First-principles data

Compound & Symmetry & Case & Theory & Remark & CBM effective mass [m₀] & measured \\
\hline
MoTe2 & P-6m2 & - & rVV10 & - & 0.56 & - \\
rhombohedral CdI$_2$ & R-3m & nanosheet, N = 4 layers & LDA & - & 0.44 & - \\
monoclinic Li$_2$B$_2$Se$_3$S & C2 & - & PBEsol & - & 0.40 & - \\
monoclinic AuCuSeS$_3$ & P2$_1$/m & - & PBEsol & - & 0.72 & - \\
Zr3S2Se4 & C2/m & sheet, 1 layer & rVV10 & doubtful & 0.41 & - \\
BaCaAl4Se4Te4 & C222 & - & mBEEF & - & 0.50 & - \\
K2MgSnS4 & I-42m & - & GAM & - & 0.40 & - \\
monoclinic La$_4$SeS$_3$O$_4$ & Cm & - & r²SCAN & doubtful & 0.54 & - \\
orthorhombic Ca$_2$MgPAs & Cmc2$_1$ & - & r²SCAN & - & 0.38 & - \\
monoclinic SnGeS$_3$ & P2$_1$/c & nanosheet, layer number N = 1 & r²SCAN+rVV10 & - & 0.51 & - \\
monoclinic Na$_7$Ag$_5$Sb$_4$O$_{16}$ & P2 & - & PBEsol & - & 0.53 & - \\
rhombohedral Mg$_2$Pb$_3$S$_3$Se$_2$ & R-3m & - & r²SCAN & - & 0.31 & - \\
Mg3SnSTe2Se & Cm & - & OFR2 & - & 0.33 & - \\
antiferrodistortive SrTiO$_3$ & - & - & mBEEF & - & 0.64 & electron mass = 1.5 m_e (single crystal, quantum oscillations) \\
monoclinic Hf$_3$TiS$_4$Se$_4$ & Pm & nanosheet, N = 2 layers & rVV10 & doubtful & 0.53 & - \\
Ba2AuO2I & R-3m & - & HSE06 & - & 0.59 & - \\